Computed values

OFR2 gives CaC2-type lutetium dicarbide an energy of formation of -0.32 eV per atom. Experiment gives it a formation enthalpy of -117 kJ/mol (298 K).
revPBE+D3 gives B2 TiRu (No. 221) a volume of 13.9 Å³ per atom. Measurements on TiRu (Pm-3m) find a volume of 14.47 Å³/atom (diffraction).
revPBE predicts that marcasite iron ditelluride (No. 58) has an energy of formation of -0.13 eV per atom. Measurements on it find a formation enthalpy of -17.2 kcal/mol, or -0.249 eV/atom (298 K).
AM05 predicts that C40 VSi2 (P6422) has a net moment of 0.00 μB per atom.
revPBE predicts that Ba6Ge25 (No. 213) has a lattice constant a of 14.934 Å. Experiment gives it a = 14.563 Å (298 K, XRD).
revPBE+D3 gives Fe4O5 (No. 63) (remark: D3 may have made this false) a spin moment of Fe of 3.44 μB and a spin moment of O of 0.14 μB.
PBE+D3 predicts that YAH (yttrium orthoaluminate) has a lattice constant a of 3.454 Å and a lattice constant c of 11.412 Å. In the lab, it shows a = 3.678, c = 10.52 Å (hexagonal).
r2SCAN+rVV10 gives La3Si2 (No. 127) a net moment of 0.15 μB per atom.
LDA, Reuss's bound, as under hydrostatic pressure gives iron orthosilicate (No. 62) a bulk modulus of 145 GPa. When Fe2SiO4 (Pnma) is measured, the bulk modulus is 137.9 GPa (fayalite).
PBE0 predicts that chalcopyrite cadmium silicon phosphide has a theoretical band gap of 2.67 eV. As measured, it has a band gap of 2.3 eV (chalcopyrite).
DFT-HSE06 predicts that Ba2B10O17 (No. 2) (based on the r2SCAN crystal structure) (remark: it relaxed far from the starting structure) has a theoretical least direct gap of 7.72 eV.
LAK predicts that perovskite NaOsO3 has an elastic constant C33 of 275 GPa, an elastic constant C44 of 73.1 GPa and an elastic constant C66 of 80.6 GPa.
PBE+D3 predicts that NaCl-type lithium iodide has a volume of 25.2 Å³ per atom. Experiment gives it a volume of 27.00 Å³/atom (diffraction).
HSE06, corrected for spin-orbit coupling predicts that Pd2HfGa (Fm-3m) has an energy of formation of -0.86 eV per atom.
RPBE predicts that half-Heusler HfPdSn (No. 216) has a lattice constant a of 6.413 Å. When it is measured, a = 6.299 Å (diffraction).
vdW-DF-cx gives P-phase sodium niobate a theoretical band gap of 2.34 eV. When NaNbO3 (Pbcm) is measured, the band gap is 3.4 eV (approximate typical value).
PBE0 predicts that CaZn2N2 (No. 164) has a theoretical least direct gap of 2.52 eV. In the lab, it shows a band gap of 1.92 eV (trigonal, isostructural to CaMg2N2, ceramic, 300 K, photoluminescence).
HSEsol gives calcite-type vanadium borate a theoretical least direct gap of 2.67 eV.
G0W0@PBE gives orthorhombic calcium silicon nitride (based on the r2SCAN crystal structure) a theoretical least direct gap of 5.13 eV. As measured, CaSiN2 (Pbca) has an optical gap of 4.16 eV (orthorhombic, approximate value, diffuse reflection spectrum).
r2SCAN, at 300 K with vibrations predicts that hexagonal La2O3 (P-3m1) has a volume of 16.7 Å³ per atom. Experiment gives La2O3 (Ia-3) a volume of 18.62 Å³/atom (diffraction).
LAK predicts that bismuth copper oxyselenide (No. 129) (based on the r2SCAN crystal structure) has a theoretical least direct gap of 0.87 eV.
HSEsol predicts that wurtzite copper hydride has a theoretical band gap of 1.48 eV.
SCAN predicts that rock-salt barium selenide has a lattice constant a of 6.637 Å. When it is measured, a = 6.593 Å (NaCl type, 298 K).
BLYP gives senarmontite (antimony trioxide) a lattice constant a of 12.200 Å. Experimentally, Sb2O3 (Fd-3m) has a = 11.152 Å (senarmontite, cubic, 299 K).
r2SCANh predicts that zinc-blende boron phosphide has a theoretical least direct gap of 4.19 eV. In experiments on BP (F-43m), the smallest direct gap is 4.25 eV (film, photo- and electroreflectance).
DFT (LDA) predicts that Tb4GaSbS9 (Aea2) has an energy of formation of -1.65 eV per atom.
BEEF-vdW gives GaV4S8 (No. 216) a lattice constant a of 9.772 Å. Experimentally, it has a = 9.661 Å (300 K, X-ray powder diffraction).
DFT-r2SCAN predicts that NaCl-type cerium monosulfide has an elastic constant C33 of 200 GPa, an elastic constant C44 of 26.5 GPa and an elastic constant C66 of 26.5 GPa.
OFR2 gives L12 NbRh3 a lattice constant a of 3.854 Å. As measured, NbRh3 (Pm-3m) has a = 3.865 Å (diffraction).
DFT-PBEsol gives rock-salt ytterbium arsenide an isotropic shear modulus of 33.2 GPa, an isotropic Young's modulus of 85.3 GPa, an isotropic Poisson's ratio of 0.282, an elastic constant C11 of 167 GPa, an elastic constant C12 of 14.4 GPa and an elastic constant C13 of 14.4 GPa. As measured, YbAs (Fm-3m) has a C11 of 250.5 GPa (NaCl structure, single crystal, Brillouin scattering) and a C12 of 147.8 GPa (NaCl structure, single crystal, Brillouin scattering).
AM05 predicts that hexagonal vanadium diboride has a net moment of 0.00 μB per atom.
revPBE+D3 predicts that Ba4Ru3O10 (Cmce) has an elastic constant C33 of 148 GPa, an elastic constant C44 of 46.8 GPa and an elastic constant C66 of 38.9 GPa.